DFT results

Formula & Space group & System & Functional & Remark & Result & expt. \\
\hline
ScAuPd4 & F-43m & - & PET-OMat-S (machine-learned potential) & - & min. optical phonon freq. at Γ (imag. as negative) -41.49 cm^-1 & - \\
Ca8Ir & Fm-3m & - & LDA & doubtful & density of states N(E) averaged over approximately EF ± 0.2 eV 0.716 states/eV per atom & - \\
A15 Zr3Au & Pm-3n & +1.5% biaxial strain in the (111) plane & r2SCAN & - & cell volume per atom 21.2 A^3/atom & unstrained Zr3Au (Pm-3n): volume 20.64 Å³/atom (diffraction) \\
CsBe₂I₅ & C2 & - & HSE06 & - & calculated electronic band gap 5.10 eV & - \\
CaGeAs₂ & I4̄2d & external pressure of 0.5 GPa & r2SCAN & - & cell volume per atom 25.4 A^3/atom & - \\
MoSe3 & P21/c & - & PBEsol & - & average distance from the Se site to the atoms in its nearest-neighbour shell 2.457 Å & - \\
BiSbTe & Pnma & - & PET-MAD-S 1.6 (machine-learned potential) & - & modulus of rigidity (Hill average) 12.66 GPa; E_VRH 31.81 GPa; Poisson's ratio (Voigt–Reuss–Hill average) 0.256; longitudinal sound speed in the polycrystalline material 2.286 km/s; transverse sound velocity vt of the polycrystalline aggregate 1.309 km/s; Debye temperature ΘD from the average sound velocity 133.2 K & - \\
Cu₂TiO₄ & Fd3̄m & - & PBEsol & - & density of states N(E) averaged over approximately EF ± 0.4 eV 0.672 states/eV per atom; spin polarisation in the vicinity of the Fermi level -70.83 %; maximum site-projected spin moment 0.609 μ_B & - \\
scheelite SrWO₄ & I4₁/a & - & PET-OMat-S (machine-learned potential) & - & cell volume per atom 15.3 A^3/atom & - \\
AlB2-type TiB₂ & P6/mmm & - & MGGAC & - & reflectivity at 589 nm 55.40 %; absorption index k at 589 nm 3.335; 193 nm refractive index 1.994; absorption index k at 193 nm 1.817 & - \\
ordered Zn₀.₇₅Hg₀.₂₅S₀.₇₅Se₀.₂₅ & Amm2 & - & HSE12s & - & CBM effective mass 0.17 m_0 & - \\
TiGaO₃ & R3c & - & MACE-MPA-0 (machine-learned potential) & - & cell volume per atom 10.6 A^3/atom & - \\